KIOF4 (space group P21/m); HSE06; calculated Eg 6.7 eV
Ni7Ga (space group Fm-3m); PBE; calculated Eg 0.0 eV
RbBi2F7 (space group P-3m1); HSE06; calculated Eg 6.3 eV
potassium tellurate(VI) (space group I4/mmm); r2SCAN+rVV10; calculated Eg 2.0 eV
LaCrOS (space group P4/nmm); HSE06; calculated Eg 1.8 eV
LuFe2O4 (space group R-3m); r2SCAN+U; calculated Eg 0.0 eV [experimental value: optical gap 0.5 eV (roughly, the onset of charge transfer from Fe²⁺ to Fe³⁺, at an unstated temperature, from optical transmittance, on a single crystal)]
Pr3Lu2Au4 (space group P63/mcm); r²SCAN (remark: 4f levels left out); calculated Eg 0.0 eV
KWSbO6 (space group P-1); HSE06; calculated Eg 4.1 eV
potassium ferrate(V) (space group I-42m); PBE; calculated Eg 0.6 eV
Lu2CdO4 (space group Fd-3m); r2SCANh; calculated Eg 3.5 eV
Sm30O44(O2) (space group Cm); HSE06 (remark: 4f levels left out); calculated Eg 5.1 eV
cuprous aluminum tetrabromide (space group P-42c); HSE06; calculated Eg 4.0 eV [experimental value: optical gap 4.39 eV (powder, diffuse reflectance onset)]
Tl2AgCuTe4 (space group I-4); r²SCAN; calculated Eg 0.0 eV
magnesium fluosilicate (space group P312); HSE06; calculated Eg 10.1 eV
RbInSe2 (space group R-3m); HSE06; calculated Eg 2.0 eV
Cs2SiSe4 (space group C2/m); r²SCAN; calculated Eg 2.3 eV